According to r2SCAN, Pt2Bi3Sb (P21) has a volume of 25 A^3/atom. According to r2SCAN+rVV10, wolframite InTaO4 (P2/c) has a volume of 12 A^3/atom. In the lab, it shows a volume of 11.98 Å³/atom (diffraction).